[r2SCAN meta-GGA] GdPdCu₄ [F-43m, no. 216]: bulk elastic modulus = 130 GPa
[r2SCAN meta-GGA] KInTe2 [I4/mcm]: net magnetic moment μ = 0.00 Bohr magnetons per atom
[r2SCAN meta-GGA] WSiO₅ [P4/n, no. 85]: bulk elastic modulus = 50 GPa
[r2SCAN meta-GGA] Co₈Rh₁₅ZrS₃₂ [Cm, no. 8]: theoretical electronic band gap = 0.00 eV
[r²SCAN+rVV10] La₄Ir₂I [R-3m, no. 166]: formation energy = -0.95 eV per atom
[a search for surface states (r²SCAN)] scheelite-type SrWO₄: theoretical extension of empty surface states into the gap from the conduction band edge = 0.01 eV, theoretical energy by which filled surface states extend into the bandgap = 0.05 eV, theoretical energy range of the band gap covered by surface states = 0.06 eV
[r2SCAN meta-GGA] Cu₂Al₂Se₃S [C2, no. 5], (001) surface: E_surf = 0.51 J m⁻²
[r2SCAN meta-GGA] Zr4In3C6 [P63/mmc]: net magnetic moment μ = 0.00 Bohr magnetons per atom
[HSE06 hybrid DFT] Mg₂Al₂Po₅ [C2, no. 5]: theoretical direct gap Eg^dir = 1.54 eV, theoretical band-gap energy (incl. SOC) = 0.78 eV
[HSE06 hybrid DFT] KBiP₂S₆ [P2₁, no. 4]: theoretical electronic band gap = 3.07 eV; vs observed: optical gap 2.3 eV (give or take 0.1, at room temperature, by diffuse reflectance, on a powder)
[r²SCAN+rVV10] zinc-blende CdS [F-43m]: cell volume per atom = 25.0 Å3/atom; vs observed: volume 24.81 Å³/atom (diffraction)
[r2SCAN meta-GGA] Y₂Sc₂Ge₂O [I4/mmm, no. 139], no spin: theoretical electronic band gap = 0.00 eV
[r2SCAN meta-GGA] Ni4Ga3Si [R3], (10-11) surface (remark: on the second side of (10−11), next to Ga and Ni): DFT-r2SCAN energy of side-by-side H₂ dissociation products = -0.16 eV
[r2SCAN meta-GGA] CsYW₂O₈ [C2/c, no. 15]: theoretical density = 7.22 g/cm^3, decomposition energy (negative if stable) = -4 meV atom⁻¹, cohesive energy = 6.36 eV per atom
[r²SCAN+rVV10] TlCdCl₃ [Pnma, no. 62], (102) surface (remark: perhaps lowered by a distortion): E_surf = 0.31 J m⁻²
[r²SCANh] Zn8Ta7VO28 [Cm], no spin: theoretical electronic band gap = 4.08 eV